[HSE06+D3(BJ)] alpha-selenium dioxide, under +4.5% shear between [110] and [001]: calculated E_g = 5.01 eV
[r2SCAN] Ag2 F5 In1 (space group Cmcm): formation energy per atom = -1.95 eV per atom
[r2SCAN] Al2 Ca1 P2 (space group R-3m): harmonic mean of the directional hole effective masses = 0.242 m₀
[r2SCAN] ordered Hf0.25Zr0.75P (space group P-6m2), P-6m2-type order, 15% pairs of dissimilar atoms: formation energy per atom = -1.53 eV per atom
[HSE06] Nb1 Rh6 V1 (space group P-6m2), at the lattice parameters of NbVNi6: mean density of states in a window of roughly ±0.2 eV centred on E_F = 0.367 states/eV per atom
[LDA] Mo1 O6 Sr3 (space group C2/m): formation energy per atom = -3.18 eV per atom
[PBEsol] Al3 Cu2 Hf1 Ni1 Sc2 (space group Cm): mean density of states in a window of roughly ±0.4 eV centred on E_F = 0.525 states/eV per atom, energy relative to the ordered Amm2 structure = -3.541 meV atom⁻¹
[MACE-MPA-0 (machine-learned potential)] Co3 Si1 (space group P63/mmc), -3% [1-100] uniaxial strain: strain energy E_s = 6.127 meV atom⁻¹, uniaxial tensile stress (negative in compression) = -5.981 GPa
[PET-OMAD-S (machine-learned potential)] Mg1 Pb4 S3 Se2 (space group I4/mmm): Hill shear modulus = 26.54 GPa, E_Hill = 66.91 GPa, C11 = 82.93 GPa, C12 = 51.94 GPa, C13 = 8.61 GPa, C33 = 115.6 GPa
[rev-vdW-DF2] Pd2Co3In3 (space group P-62m), on the lattice of Pd2Au3In3: spin polarisation near the Fermi level = -67.02 %, maximum atom-resolved spin moment = 1.684 μ_B
[r2SCAN] Br1 Ca4 Cl1 H6 (space group C2/m), -3% [010] uniaxial strain (remark: doubtful): electron effective mass = 0.66 m₀
[r2SCAN] Co3PtAl4 (space group Im-3m) (remark: doubtful): formation energy per atom = -0.68 eV per atom
[r2SCAN] Co8 Sc1 Zr3 (space group R3m) (remark: doubtful: a missing or small moment may come from starting with too little spin, or none): formation energy per atom = -0.16 eV per atom
[PBEsol] Cs1 Ge1 Li2 O4 Rb1 (space group P-1): electron effective mass = 0.41 m₀
[PET-OMat-S+D3(BJ) (machine-learned potential)] Ag3 Cu1 Te8 Y4 (space group P-4): volume = 34.9 Å3/atom
[MACE-MPA-0 (machine-learned potential)] Li1 O6 Os1 Sc2 (space group P21/c), (001)-plane biaxial strain: +1.5%, cell clamped out of plane: strain energy E_s = 1.164 meV atom⁻¹, half-trace of the in-plane stress tensor (compression negative) = 1.647 GPa
[PBEsol] PdSe2 (space group Pa-3), at 5 GPa: volume = 18.5 Å3/atom; vs experimental value: PdSe2 (Pbca) at ambient pressure: volume = 21.20 Å³/atom (diffraction)
[PET-OMat-S+D3(BJ) (machine-learned potential)] Al1 Ga2 In2 Sb5 (space group C222): bulk modulus K = 46 GPa
[r2SCAN] As6 La1 Y5 (space group C2/m), +2% (010) biaxial strain: first-shell As bond distance (max.) = 3.063 angstrom, perpendicular strain ε_⊥ along the (010) normal = -1.158 %
[r2SCAN] Ag1 Fe4 Mn1 Se8 (space group F-43m) (remark: not the ground state): net magnetic moment μ = 1.12 Bohr magnetons per atom
[PBEsol] Ni1 Pt5 Zn4 (space group P4/mmm): lowest zone-center optical phonon frequency (negative if imaginary) = 42.92 cm-1
[HISS] Ge1 Rh8 (space group I4/mmm), (110)-plane biaxial strain: +3%, cell clamped out of plane: calculated E_g = 0.00 eV
[r2SCAN] Ba6 Mn2 N6 O1 (space group R-3): mean density of states in a window of roughly ±0.4 eV centred on E_F = 0.283 states/eV per atom, spin polarisation near the Fermi level = 93.09 %, maximum atom-resolved spin moment = 0.575 μ_B
[SevenNet-0 (machine-learned potential)] SiGeO4 (space group Cmmm): formation energy per atom = -2.13 eV per atom
[rVV10] C6H2F4O2 (space group P21/c): volume = 10.4 Å3/atom
[r2SCAN] InSbO4 (indium antimonate) (space group Cmmm), at the lattice parameters of BiSbO4: Hill shear modulus = 60.34 GPa, E_Hill = 141.9 GPa, VRH Poisson's ratio = 0.175, longitudinal sound speed in the polycrystalline material = 5.128 km/s, transverse elastic wave velocity in the polycrystal = 3.217 km/s, Debye temperature Θ_D from the average sound velocity = 434.9 K
[PBEsol] rutile vanadium dioxide (space group P42/mnm), under +1.12% shear between [110] and [001]: mean density of states in a window of roughly ±0.2 eV centred on E_F = 0.507 states/eV per atom, spin polarisation near the Fermi level = 81.73 %, maximum atom-resolved spin moment = 0.861 μ_B, strain energy E_s = 0.510 meV atom⁻¹, shear stress τ = 1.514 GPa
[PBEsol+SOC] Ga7 Ti1 (space group Fm-3m), -1% (001) biaxial strain: mean density of states in a window of roughly ±0.2 eV centred on E_F = 0.523 states/eV per atom, strain energy E_s = 1.050 meV atom⁻¹, half-trace of the in-plane stress tensor (compression negative) = -0.903 GPa
[PBEsol] Cd1 O2 Pb4 S12 Sr4 Zn1 (space group P-4): volume = 25.5 Å3/atom
[MACE-MPA-0 (machine-learned potential)] Cu2 Mn1 Sn1 (space group I4/mmm) (remark: not the ground state): Hill shear modulus = 37.72 GPa, E_Hill = 100.0 GPa, highest zone-center phonon frequency of the computed cell = 202.5 cm-1, VRH Poisson's ratio = 0.326, longitudinal sound speed in the polycrystalline material = 4.199 km/s, transverse elastic wave velocity in the polycrystal = 2.133 km/s
[HSE06] Sr2NiO2Cl2 (space group I4/mmm), spins ferromagnetic (remark: doubtful: the run may have ended in a false, metastable or unconverged electronic or spin state): net magnetic moment μ = 0.00 Bohr magnetons per atom
[N12] Al1 Fe1 Ru1 Ta1 (space group F-43m) (remark: without LO-TO splitting): ω_max(Γ) = 372 cm-1